Compound	Symmetry	System	Method	Remark	Result	experiment
In4BAs5	Imm2, No. 44	-	SevenNet-l3i5 (machine-learned potential)	without LO-TO splitting	top optical phonon 604 cm-1	-
PS2	C2, No. 5	-	MACE-MPA-0+D3(BJ) (machine-learned potential)	without LO-TO splitting	top optical phonon 452 cm-1	-
ZnO	I4/m	-	HSE06	-	calculated band gap 2.79 eV	ZnO (phase not stated): band gap 3.25 eV (nominal ZnOx contact layer)
Hf4AlPb	I422, No. 97	-	r²SCAN+rVV10	-	volume 21.3 Å³/atom	-
NiSc2S4	C2/m	-	rVV10	not the ground state	mean distance from the Sc site to its 4 nearest neighbours 2.544 Å	-
AlB3N4	P-4m2, No. 115	+3.6% biaxial strain in the (001) plane, other dimensions held	SG4	-	energy relative to the unstrained cell 39.59 meV/atom; mean in-plane stress, positive in tension 24.31 GPa	-
VP2	C2/m	-	PBEsol	without LO-TO splitting	top optical phonon 462 cm-1	-
HfTi2V6Mn3	Immm	-3.6% biaxial strain in the (001) plane	r2SCAN	-	longest distance from Ti to its first shell of neighbours 3.089 Å; strain normal to the (001) plane 3.138 %	-
Ag2CdSnS2Se2	Fmm2, No. 42	-	PBEsol	-	shear modulus (Hill average) 14.43 GPa; Young's modulus (Hill average) 39.95 GPa; Poisson's ratio (Hill average) 0.384; longitudinal speed of sound in a polycrystal 3.745 km/s; transverse speed of sound in a polycrystal 1.626 km/s; elastic Debye temperature 185.9 K	-
GaAl3N4	P-43m, No. 215	+0.75% biaxial strain in the (001) plane	PBEsol	-	lowest optical phonon at the zone centre (negative if imaginary) 241.1 cm⁻¹; mean lattice thermal conductivity at 300 K 113.6 W/(m K); lattice thermal conductivity across the c axis at 300 K 113.7 W/(m K); lattice thermal conductivity along the c axis at 300 K 113.4 W/(m K); mean lattice thermal conductivity at 300 K with a single isotope of each element 118.9 W/(m K)	-
LaScS2	R-3m	-	HSE06	-	energy of formation -2.17 eV/atom	-
AuNi2Zn	I-4m2, No. 119	on the lattice of AuCu2Zn	MACE-MPA-0 (machine-learned potential)	-	lowest optical phonon at the zone centre (negative if imaginary) 86.91 cm⁻¹	-
AlNiP	I4/mmm, No. 139	-	PET-OMat-S (machine-learned potential)	without LO-TO splitting	top optical phonon 435 cm-1	-
MnCN2	P-6m2, No. 187	-	PBEsol+DMFT	-	calculated band gap 2.78 eV	MnCN2 (R-3m): band gap 3.4 eV (powder, 295 K, N K-edge X-ray emission and absorption)
In2Ga2AlAs2Sb3	Cm, No. 8	-	r2SCAN	-	mean distance from Ga to its 4 nearest neighbours 2.593 Å; mean distance from In to its 4 nearest neighbours 2.745 Å	-
Cs2NaAsBrCl5	I4mm, No. 107	-	PBEsol	-	bulk modulus 22 GPa	-
MgZr3Pt2AgAl2	Amm2, No. 38	-	HSEsol	-	volume 18.0 Å³/atom	-
MgBe3Se4	P-43m, No. 215	-	r2SCAN	-	mean electron mass 0.40 m_e	-
AgIn2	Fm-3m	on the lattice of CuIn2	PBEsol	without LO-TO splitting	top optical phonon 179 cm-1	-
Ba6Se3TeS2	C2/m	-	HSE06	-	density 4.750 g/cm³; mean distance to the nearest neighbour 3.241 Å; lattice constant a 14.79 Å; lattice constant b 6.660 Å; lattice constant c 9.369 Å; β of the conventional cell 108.4 °	-
KRbSe	F-43m, No. 216	-	SevenNet-0 (machine-learned potential)	without LO-TO splitting	top optical phonon 86 cm-1	-
SrZn2GaGe	Imm2	-	optB86b-vdW	-	calculated band gap 0.00 eV	-
BaCuIn3	Pm-3m, No. 221	-	r2SCAN	-	volume 27.9 Å³/atom	-
CdZnSeTe	P3m1	-3% biaxial strain in the (0001) plane	HSE06	-	calculated smallest direct gap 0.930 eV; energy relative to the unstrained cell 14.82 meV/atom; mean in-plane stress, positive in tension -2.830 GPa	-